First-principles data

AlIn2NAs2 in I-4m2, No. 119, -0.5% (001) biaxial strain
functional: PET-OMat-S (machine-learned potential)
energy relative to the unstrained cell: 0.395 meV/atom
mean in-plane stress, positive in tension: -0.569 GPa

wurtzite beryllium telluride
functional: PBEsol
calculated band gap: 2.1 eV
expt.: BeTe (zincblende, F-43m): band gap = 2.7 eV

cadmium(II) oxide in I4/m, No. 87, +1.2% uniaxial strain parallel to [100]
functional: PBEsol
lowest optical phonon at the zone centre (negative if imaginary): 36.35 cm⁻¹

SnFeRuZr in F-43m, No. 216, +2.4% uniaxial strain parallel to [110]
functional: r2SCAN
remark: without LO-TO splitting
top optical phonon: 230 cm-1

SnSi5 in Cmc2_1, No. 36, in the GeSi5 lattice
functional: HSE06
calculated smallest direct gap: 0.781 eV

InPt2Zn in Pmm2, No. 25, +1% biaxial strain in (010), no Poisson relaxation
functional: PBEsol
density of states within about 0.2 eV of the Fermi level: 0.275 states/eV per atom
mean Fermi velocity: 10.31 10⁵ m/s
energy relative to the unstrained cell: 3.751 meV/atom
mean in-plane stress, positive in tension: 3.628 GPa

Mg4Mn4Si3Ge in I4mm, +1.5% uniaxial strain along [110]
functional: r²SCAN+rVV10
remark: not the ground state; doubtful: the cells may be in different spin or electronic states, so their differences needn't come from the stated change
volume: 16 Å³/atom

Er2Ba2O5 in C2/m, No. 12
functional: MACE-MPA-0 (machine-learned potential)
shear modulus (Hill average): 42.44 GPa
Young's modulus (Hill average): 111.7 GPa
Poisson's ratio (Hill average): 0.316
longitudinal speed of sound in a polycrystal: 4.656 km/s
transverse speed of sound in a polycrystal: 2.416 km/s
elastic Debye temperature: 310.2 K

hcp nickel, [1-100]–[11-20] shear strain: +3%
functional: r²SCAN+SOC
net moment: 0.7 μB/atom
expt.: unstrained Ni (Fm-3m): saturation moment per atom = 0.6 μB (bulk value)

wurtz-stannite CdAg2SiS4, -1.2% (010) biaxial strain
functional: r2SCAN
lowest optical phonon at the zone centre (negative if imaginary): 29.93 cm⁻¹
mean electronic relative permittivity: 5.785
long-wavelength refractive index (mean over directions): 2.405

FeCo4Mn in P6/mmm, -1.2% uniaxial strain along [0001]
functional: PBEsol+DMFT
largest lasting moment of a d shell in the paramagnet: 1.508 μB
largest instantaneous moment of a d shell: 2.574 μB
mass enhancement of the quasiparticles: 2.062

VBiO5 in C2/c, +1.5% biaxial strain in the (001) plane, other dimensions held
functional: LDA
energy relative to the unstrained cell: 2.090 meV/atom
mean in-plane stress, positive in tension: 1.423 GPa

ReIr5 in Cmmm, +1.5% biaxial strain in the (001) plane
functional: PBEsol
volume: 14 Å³/atom

AlGa2InSb4 in I-4, No. 82
functional: DSH
calculated band gap: 1.0 eV

RuO4 in I-42m, at 6 GPa
functional: r²SCAN+D3(BJ)
lowest optical phonon at the zone centre (negative if imaginary): 171.7 cm⁻¹

CaZnGa2 in Cmcm
functional: PBEsol
lowest optical phonon at the zone centre (negative if imaginary): 79.90 cm⁻¹
electron-phonon coupling constant λ: 0.478
electrons' mean free path at 300 K: 7.109 nm

CuKSe in P-6m2, No. 187
functional: PBEsol
volume: 23 Å³/atom
expt.: CuKSe (P63/mmc): volume = 24.06 Å³/atom (diffraction)

D022 Ni3V, [100]–[001] shear strain: +1.12%
functional: PBEsol
lowest optical phonon at the zone centre (negative if imaginary): 213.0 cm⁻¹

Zn2Cd2Be3Te7 in R3m, No. 160
functional: HLE16
mean electron mass: 0.20 m_e

MgGe2O5 in Cmcm, No. 63
functional: r²SCAN+D3(BJ)-ATM
volume: 11 Å³/atom

wurtzite ZnSe in P63mc, -1% biaxial strain in the (11-20) plane
functional: PBEsol
remark: without LO-TO splitting
top optical phonon: 221 cm-1
expt.: unstrained ZnSe (zincblende, F-43m): highest zone-centre phonon = 207 cm⁻¹ (Raman scattering)

Zn2Ba3O5 in Immm, No. 71
functional: r2SCAN
remark: doubtful: two programs disagree under PBEsol
mean electron mass: 0.41 m_e

Cd4PbTe2Se3 in Cm, No. 8
functional: LDA
energy of formation: -0.4 eV/atom

AgY2Ge in Amm2, No. 38
functional: PET-OMAD-S (machine-learned potential)
shear modulus (Hill average): 39.07 GPa
Young's modulus (Hill average): 99.79 GPa
Poisson's ratio (Hill average): 0.277
longitudinal speed of sound in a polycrystal: 4.450 km/s
transverse speed of sound in a polycrystal: 2.471 km/s
elastic Debye temperature: 287.1 K